First-principles data

compound  symmetry  system  theory  remark  result  measured
lithium manganese arsenate  I-4  ε_[001] = -0.8%, uniaxial  PBE  -  lattice constant a 4.996 Å; lattice constant c 7.888 Å; density 3.387 g/cm³; mean distance to the nearest neighbour 1.819 Å; shortest distance from O to its first shell of neighbours 1.727 Å; longest distance from O to its first shell of neighbours 1.727 Å  -
Ge2SiN4  Cc  under biaxial strain of -1.2% in the (001) plane  PBEsol  -  lattice constant a 6.648 Å; lattice constant b 9.335 Å; lattice constant c 5.793 Å; density 5.169 g/cm³; mean distance to the nearest neighbour 1.774 Å; shortest distance from Ge to its first shell of neighbours 1.813 Å  -
Pb3Si5C4Ge4  Pm  -  PBEsol  -  lattice constant a 5.600 Å; lattice constant b 3.168 Å; lattice constant c 15.72 Å; density 6.555 g/cm³; mean distance to the nearest neighbour 2.134 Å; β of the conventional cell 91.02 °  -
MgZnO2  Pmn21  -2.4% uniaxial strain along [001]  PBE  -  lattice constant a 3.323 Å; lattice constant b 11.46 Å; lattice constant c 5.102 Å; density 4.157 g/cm³; mean distance to the nearest neighbour 1.988 Å; shortest distance from O to its first shell of neighbours 1.978 Å  -
B1 carborundum  -  ε_[111] = +3.6%, uniaxial  PBE  -  lattice constant a 4.105 Å; density 3.852 g/cm³; mean distance to the nearest neighbour 2.053 Å; shortest distance from Si to its first shell of neighbours 2.053 Å; longest distance from Si to its first shell of neighbours 2.053 Å; mean transverse strain -0.034 %  unstrained SiC (phase not stated): density = 3.2 g/cm³ (fiber)
antimony(III) sulfide  -  two-dimensional crystal  PBEsol  -  lattice constant a 3.801 Å; lattice constant b 10.71 Å; mean distance to the nearest neighbour 2.504 Å; height between the outermost atoms 4.974 Å; shortest distance from Sb to its first shell of neighbours 2.430 Å; longest distance from Sb to its first shell of neighbours 2.891 Å  -
NbWMo2Ge8  Pmmm  -  PBEsol  -  lattice constant a 3.311 Å; lattice constant b 6.635 Å; lattice constant c 8.259 Å; density 9.606 g/cm³; mean distance to the nearest neighbour 2.685 Å  -
Ba2SrTi3O9  Cmmm  -  PBE  -  lattice constant a 5.649 Å; lattice constant b 16.93 Å; lattice constant c 3.991 Å; density 5.654 g/cm³; mean distance to the nearest neighbour 2.154 Å; shortest distance from Ba to its first shell of neighbours 2.821 Å  -
monoclinic strontium zinc tungstate  -  under biaxial strain of -2% in the (001) plane  LDA  -  lattice constant a 5.450 Å; lattice constant b 5.437 Å; lattice constant c 9.704 Å; density 7.268 g/cm³; mean distance to the nearest neighbour 2.034 Å; shortest distance from O to its first shell of neighbours 1.905 Å  Sr2ZnWO6 (P21/c): a = 5.632 Å (powder XRD, on the paper's own axes)
B20 MnSi  P213  +1.6% uniaxial strain along [111]  PBEsol  -  lattice constant a 4.486 Å; density 6.111 g/cm³; mean distance to the nearest neighbour 2.266 Å; shortest distance from Si to its first shell of neighbours 2.259 Å; longest distance from Si to its first shell of neighbours 2.804 Å; mean transverse strain -0.331 %  unstrained MnSi (B20, P213): a = 4.559 Å (polycrystal, XRD Rietveld refinement); unstrained MnSi (cubic, P213): density = 5.9 g/cm³
TiPtSi  Pnma  under biaxial strain of -1.5% in the (001) plane  PBEsol  -  lattice constant a 6.205 Å; lattice constant b 3.723 Å; lattice constant c 7.415 Å; density 10.51 g/cm³; mean distance to the nearest neighbour 2.454 Å; shortest distance from Pt to its first shell of neighbours 2.382 Å  TiPtSi (Pnma): a = 6.336, b = 3.802, c = 7.337 Å (powder XRD, on the paper's own axes)
CdIn2GeO6  P-6m2  -  PBE  -  lattice constant a 3.527 Å; lattice constant c 12.74 Å; density 6.181 g/cm³; mean distance to the nearest neighbour 2.016 Å; shortest distance from Cd to its first shell of neighbours 2.036 Å; longest distance from Cd to its first shell of neighbours 2.036 Å  -
ZrTi3Si3Ge  Pm  -  PBE  -  lattice constant a 5.129 Å; lattice constant b 3.716 Å; lattice constant c 6.717 Å; density 5.081 g/cm³; mean distance to the nearest neighbour 2.544 Å; β of the conventional cell 90.63 °  -
GaInAsBi  P3m1  under biaxial strain of +1% in the (11-20) plane  LDA  -  lattice constant a 4.346 Å; lattice constant c 7.194 Å; density 6.667 g/cm³; mean distance to the nearest neighbour 2.565 Å; shortest distance from In to its first shell of neighbours 2.639 Å; longest distance from In to its first shell of neighbours 2.889 Å  -
α-iron disilicide  -  -  PBE  -  lattice constant a 2.703 Å; lattice constant c 5.138 Å; density 4.954 g/cm³; mean distance to the nearest neighbour 2.349 Å; shortest distance from Fe to another atom 2.369 Å  a = 2.69, c = 5.14 Å (α, tetragonal, Fe-deficient, many Fe vacancies), density = 4.75 g/cm³ (tetragonal)
Y4Fe9Ge2Si3  R-3m  -  PBE  -  lattice constant a 5.180 Å; lattice constant c 35.00 Å  -
Pb7S6Se  C2/m  ε_[001] = +2%, uniaxial  r²SCAN  -  lattice constant a 18.45 Å; lattice constant b 4.217 Å; lattice constant c 10.60 Å; density 7.502 g/cm³; mean distance to the nearest neighbour 2.992 Å; shortest distance from Pb to its first shell of neighbours 2.985 Å  -
NaLi3C2O6  C2/m  at 12 GPa  PBE  -  lattice constant a 8.086 Å; lattice constant b 5.039 Å; lattice constant c 5.280 Å; density 2.679 g/cm³; mean distance to the nearest neighbour 1.548 Å  -
LuInScAlO6  R3  -  r²SCAN  -  lattice constant a 5.350 Å; lattice constant c 13.96 Å; density 6.590 g/cm³; mean distance to the nearest neighbour 1.997 Å  -
Hf3SnO8  Amm2  ε_[001] = +1.5%, uniaxial  PBE  -  lattice constant a 3.566 Å; lattice constant b 7.226 Å; lattice constant c 10.78 Å; density 9.351 g/cm³; mean distance to the nearest neighbour 2.045 Å; shortest distance from Sn to its first shell of neighbours 2.045 Å  -
defect chalcopyrite HgAl2S4  -  P = 2 GPa  PBEsol  -  lattice constant a 5.428 Å; lattice constant c 10.10 Å; density 4.274 g/cm³; mean distance to the nearest neighbour 2.292 Å  HgAl2S4 (I-4) at ambient pressure: a = 5.488, c = 10.26 Å; HgAl2S4 (tetragonal, chalcopyrite type, I-4) at ambient pressure: density = 4.11 g/cm³ (X-ray density)
Ru3Sb4  C2/m  ε_[010] = +0.75%, uniaxial  PBEsol  -  lattice constant a 12.44 Å; lattice constant b 4.133 Å; lattice constant c 5.512 Å; density 9.580 g/cm³; mean distance to the nearest neighbour 2.634 Å; shortest distance from Sb to its first shell of neighbours 2.585 Å  -
In3NP2  P3m1  -  PBEsol  -  lattice constant a 3.942 Å; lattice constant c 9.764 Å; density 5.312 g/cm³; mean distance to the nearest neighbour 2.353 Å  -
PbGeTi2O6  I4mm  -2% biaxial strain in the (001) plane  PBE  -  lattice constant a 5.249 Å; lattice constant c 10.07 Å; density 5.644 g/cm³; mean distance to the nearest neighbour 1.945 Å; shortest distance from Ti to its first shell of neighbours 1.722 Å; longest distance from Ti to its first shell of neighbours 1.722 Å  -
barium titanium oxide  Amm2  under biaxial strain of -1% in the (100) plane  PBEsol  -  lattice constant a 3.987 Å; lattice constant b 5.627 Å; lattice constant c 5.650 Å; density 6.109 g/cm³; mean distance to the nearest neighbour 2.079 Å; shortest distance from O to its first shell of neighbours 1.879 Å  BaTiO3 (Amm2): a = 3.986, b = 5.674, c = 5.69 Å (diffraction, on the paper's own axes); unstrained BaTiO3 (phase II): density = 6.02 g/cm³ (calculated density, as from X-ray cell)
WMo3SeTe7  Pm  ε_[100] = -0.5%, uniaxial  PBE+D3(BJ)  -  lattice constant a 6.207 Å; lattice constant b 3.453 Å; lattice constant c 13.34 Å; density 8.397 g/cm³; mean distance to the nearest neighbour 2.707 Å; shortest distance from Se to its first shell of neighbours 2.631 Å  -
MgV2O4  Imma  -  PBE  -  lattice constant a 5.876 Å; lattice constant b 6.004 Å; lattice constant c 8.517 Å; density 4.204 g/cm³; mean distance to the nearest neighbour 1.941 Å; shortest distance from V to another atom 1.883 Å  MgV2O4 (magnesiocoulsonite, Fd-3m): density = 4.31 g/cm³
bismuth(III) telluride  R-3m  under biaxial strain of +1% in the (0001) plane  PBE+D3(BJ)  -  lattice constant a 4.422 Å; lattice constant c 29.87 Å; density 7.886 g/cm³; mean distance to the nearest neighbour 3.108 Å; shortest distance from Te to its first shell of neighbours 3.074 Å; longest distance from Te to its first shell of neighbours 3.243 Å  unstrained Bi2Te3 (hexagonal, R-3m): a = 4.383, c = 30.487 Å; unstrained Bi2Te3 (tellurobismuthite, R-3m): density = 7.642 g/cm³
CuC5N3H4S  P21  under biaxial strain of -0.5% in the (001) plane  PBE+D3(BJ)  -  lattice constant a 3.718 Å; lattice constant b 10.50 Å; lattice constant c 8.207 Å; density 2.111 g/cm³; mean distance to the nearest neighbour 1.234 Å; shortest distance from Cu to its first shell of neighbours 1.884 Å  -
AgCu2Br3  Cmcm  -  r²SCAN  doubtful  lattice constant a 9.665 Å  -
SnReS4  P3m1  P = 0.5 GPa  rev-vdW-DF2  -  lattice constant a 3.519 Å; lattice constant c 11.33 Å; density 5.918 g/cm³; mean distance to the nearest neighbour 2.488 Å; shortest distance from Re to its first shell of neighbours 2.428 Å; longest distance from Re to its first shell of neighbours 2.431 Å  -
L10 NiFe  P4/mmm  +1.2% biaxial strain in the (001) plane  PBEsol  -  lattice constant a 2.506 Å; lattice constant c 3.500 Å; density 8.655 g/cm³; mean distance to the nearest neighbour 2.490 Å; shortest distance from Ni to its first shell of neighbours 2.490 Å; longest distance from Ni to its first shell of neighbours 2.506 Å  unstrained NiFe (tetrataenite, P4/mmm): a = 2.533, c = 3.582 Å (X-ray diffraction), density = 8.275 g/cm³ (calculated from cell)